First-principles data

Formula; Space group; Case; Functional; Volume [Å³ per atom]; experiment
CoMn2Y; Cmcm, orthorhombic; -; r²SCAN; 17.6; -
Cu5NbO4; P1; -; r²SCAN; 12.8; -
B4MgW; P6/mmm, hexagonal; -; r²SCAN; 9.0; -
O4PtSc; I41md, tetragonal; -; r²SCAN; 11.5; -
Cu2Mo2O5; Pmma, orthorhombic; -; r²SCAN; 12.8; -
LaO2Zr; P3, trigonal; -; r²SCAN; 16.7; -
monoclinic O3SiZn pyroxene; -; NSP calculation; r2SCAN+U+rVV10; 10.9; O3SiZn (C2/c): volume = 11.05 Å³/atom (diffraction)
CInMg2; P63/mmc, hexagonal; -; r²SCAN; 18.7; -
LiFe(SO4)F; P-1; -; r2SCAN+U; 11.1; -
Cr5Sn; P-3m1, trigonal; -; PBEsol; 12.9; -
CoO6Pd2Zr; P1, triclinic; -; r2SCAN+U; 11.2; -
Ru3W; P63/mmc, hexagonal; -; r²SCAN; 14.0; -